{"formula": "tetragonal WGe2", "sg": "I4/mmm, No. 139", "xc": "optB86b-vdW", "formation energy [eV per atom]": 0.05}
{"formula": "monoclinic AlNbO4 (001)", "case": "film 18.5 angstroms in thickness", "xc": "DFT (PBEsol)", "mean distance to the nearest neighbour [Å]": 1.864, "distance between the film's outermost nuclei [Å]": 16.93, "shortest distance between two atoms [Å]": 1.790}
{"formula": "monoclinic TaAsP (010)", "sg": "C2/m, No. 12", "case": "film 8.3 angstroms in thickness", "xc": "DFT (PBEsol)", "work function [eV]": 4.65}
{"formula": "Cs4PdPtC4", "sg": "P-3m1", "case": "Cu substituting for Pd, 1 in 4", "xc": "DFT (PBE)", "remark": "doubtful: the moment doesn't fit the electron count, so bands are partly filled on this k-mesh", "calculated widest gap near the Fermi level [eV]": 1.172, "calculated gap between filled and empty levels [eV]": 0.000}
{"formula": "orthorhombic Ge2N2O (010)", "sg": "Cmc21, No. 36", "case": "film 8.8 angstroms in thickness", "xc": "RPBE", "remark": "doubtful: it includes the strain energy of another functional's geometry", "surface energy [J/m²]": 1.28}
{"formula": "hexagonal Pd3Zn", "sg": "P63/mmc, No. 194", "case": "neutral Pd vacancy (V_{Pd}), calculated in a cell of 24 atoms", "xc": "DFT (PBE)", "mean outward shift of the defect site's first shell of neighbours [Å]": -0.042, "largest shift of a host atom [Å]": 0.133}
{"formula": "α-cristobalite SiO2", "sg": "P41212", "case": "(001) surface, 5.3 Å film", "xc": "DFT (PBEsol)", "calculated band gap [eV]": 3.33, "measured": "bulk SiO2 (phase not stated): band gap 9.2 eV"}
{"formula": "L12 PtNi3", "sg": "Pm-3m", "xc": "TPSS", "density of states within about 0.4 eV of the Fermi level [states/eV per atom]": 1.380, "spin polarisation near the Fermi level [%]": -54.35, "largest spin moment on one atom [μB]": 0.701}
{"formula": "monoclinic NaLiCO3", "sg": "C2/m, No. 12", "xc": "MACE-MPA-0 (machine-learned potential)", "highest zone-centre vibration of the computed cell [cm⁻¹]": 1394}
{"formula": "HT-clinoenstatite MgSiO3", "xc": "rigid-ion Morse (force field)", "volume [Å³ per atom]": 11.0, "measured": "MgSiO3 (Pbca): volume 10.41 Å³/atom (diffraction)"}
{"formula": "cubic Fe3O4", "sg": "F-43m, No. 216", "case": "Al atom occupying a Fe lattice site (Al_{Fe}) (site 1 of 3), 1 in every 12 substituted", "xc": "DFT (PBEsol)", "substitution energy [eV]": -4.60}
{"formula": "trigonal Ga3PAs2", "sg": "P3m1, No. 156", "case": "Se atom occupying a P lattice site (Se_{P}), +0.5% (0001) biaxial strain ({111} of the parent cubic lattice), 1 out of 4 replaced", "xc": "DFT (PBE)", "remark": "doubtful", "substitution energy [eV]": 0.34}